Calculated properties

Calculations on Ag2 Al1 As1 S4 in P1, no. 1 with HSE yield a calculated widest gap near the Fermi level of 1.905 eV and a calculated gap between filled and empty levels of 1.905 eV.

Calculations on O1 Zn2 Zr4 in P$\bar{1}$, no. 2 with HSE12s yield a volume of 17.6 Å³ per atom.

With GGA-PBEsol, we obtain for a neutral Si vacancy in PtPdSi in Pnma (24-atom cell, from the pure elements) a defect formation energy of 2.91 eV.

With r²SCAN, we obtain for the (110) surface of Pd5Cu4 in I4/mmm (5.7 Å film) a surface energy of 1.67 J/m².

With rMS-RPBEl, we obtain for the point defect Ca$_\text{Mo}$ in Ba1 Mo1 O4 in C2/c, no. 15 (1 of 4 replaced) a net spin moment of the cell of 4 μB and a largest spin moment on one atom of 0.738 μB.

With r²SCAN, we obtain for Ca2 Fe2 Ge2 N1 (0 1 0) in C2/m, no. 12 (film 5.9 angstroms in thickness) a net moment of 0.68 μB per atom.

With GGA-PBEsol, we obtain for Te2 Ti6 Zn1 in P$\bar{6}$2m, no. 189 (remark: without LO-TO splitting) a top optical phonon of 311 cm⁻¹.

With GGA-PBEsol, we obtain for Er1 Ge1 Ti1 in P4/nmm, no. 129 a volume of 20.4 Å³ per atom. Experiment gives it a volume of 20.22 Å³/atom (diffraction).

Calculations on Cd5 Se2 Te5 Zn2 in R3m, no. 160 with HSE12 yield a calculated widest gap near the Fermi level of 1.418 eV and a calculated gap between filled and empty levels of 1.418 eV.

With MACE-MPA-0 (machine-learned potential), we obtain for Cd2 O4 Si1 (0 0 1) in Fddd, no. 70 (film 11.8 angstroms in thickness) a surface energy of 0.74 J/m².

With r²SCAN+SOC, we obtain for Al3 Pd1 Ta2 (10$\bar{1}$0) in P6$_{3}$/mmc, no. 194 (film 13.4 angstroms in thickness) (remark: doubtful: it includes the strain energy of another functional's geometry) a surface energy of 2.27 J/m².

With r²SCAN+rVV10, we obtain for HgZnSSe in P2221 an energy of formation of -0.56 eV per atom.

With DFT-LDA, we obtain for Cs1 In1 P2 Zn1 (0 1 0) in C2/m, no. 12 (film 8.3 angstroms in thickness) (remark: doubtful: it includes the strain energy of another functional's geometry) a surface energy of 0.62 J/m².

Calculations on Ba1 In2 Rh1 (0 0 1) in Cmcm, no. 63 (film 12.0 angstroms in thickness) with r²SCAN yield a work function of 3.65 eV.

With r²SCAN+D3(BJ), we obtain for a sheet of Zr2Sn3S5Se5 in Cm (1 layer) a cleavage energy of 0.30 J/m².

Calculations on the point defect Se$_\text{Sb}$ in Hg1 Na1 Pb1 Sb1 in F$\bar{4}$3m, no. 216 (1 of 8 replaced) with PET-OMAD-S (machine-learned potential) yield a substitution energy of -0.94 eV.

Calculations on Fe1 Mo1 Ni1 Rh1 (1 0 0) in I$\bar{4}$m2, no. 119 (film 5.5 angstroms in thickness) with r²SCAN yield a net moment of 0.72 μB per atom.

With rev-vdW-DF2, we obtain for a neutral Se-on-S antisite (site 2 of 2) in WMo3S4Se4 in P-6m2 (36-atom cell, from the pure elements) a defect formation energy of 0.50 eV.

With DFT-LDA, we obtain for K1 La1 S2 (11$\bar{2}$0) in R$\bar{3}$m, no. 166 (film 4.2 angstroms in thickness) an electron affinity of 2.15 eV.

Calculations on the neutral point defect V$_\text{Sn}$ (10-fold site) in Ag1 Sn5 in Fmmm, no. 69 (24-atom supercell, Ag-rich conditions) with HSE (remark: doubtful: it includes the strain energy of another functional's geometry) yield a defect formation energy of 0.36 eV.

Calculations on C1 N2 Nb2 Ti1 in I4/mmm, no. 139 with rev-vdW-DF2 yield a density of states within about 0.2 eV of the Fermi level of 0.351 states/eV per atom.

Calculations on the (100) surface of La2PtGa in P21/m (17.1 Å film) with r²SCAN yield a mean distance to the nearest neighbour of 2.924 Å, a distance between the film's outermost nuclei of 15.24 Å and a shortest distance between two atoms of 2.749 Å.

Calculations on the (101) surface of V2RhPd2 in I4/mmm (8.0 Å film) with r²SCAN (remark: doubtful) yield a surface energy of 2.30 J/m².

Calculations on ZrHf2SeS5 in Cm with HSE06+D3(BJ) (remark: doubtful: it includes the strain energy of another functional's geometry) yield an energy of formation of -1.80 eV per atom.

Calculations on CrPd2O6 in C2/m with N12 (remark: doubtful: it includes the strain energy of another functional's geometry) yield an energy of formation of -0.67 eV per atom.

With r²SCAN, we obtain for N10 Ta5 V1 in Amm2, no. 38 a mean distance from V to its 6 nearest neighbours of 2.003 Å.

Calculations on Cs1 I3 Mg1 in P6$_{3}$/mmc, no. 194 with r²SCAN yield a volume of 42.0 Å³ per atom.

With TASK, we obtain for Pt1 Si1 Y2 (0 1 0) in Amm2, no. 38 (film 9.9 angstroms in thickness) a density of states within about 0.2 eV of the Fermi level of 0.652 states/eV per atom.

With GGA-PBEsol, we obtain for Gd1 Ni1 O3 in Pnma, no. 62 a volume of 10.5 Å³ per atom.

With r²SCAN+D3(BJ), we obtain for a 2D sheet of Hf2 S4 Se2 Sn1 in Cm, no. 8 (number of layers: 1) a hole mass (harmonic mean over directions) of 0.350 m_e.

Calculations on Ag3 Ba1 In4 in P4/mmm, no. 123 with r²SCAN yield a lattice constant a of 4.697 Å and a lattice constant c of 9.338 Å.

Calculations on H2 Rb2 Te1 (0 1 0) in C2/c, no. 15 (film 11.8 angstroms in thickness) with HSE yield an ionization potential of 3.94 eV.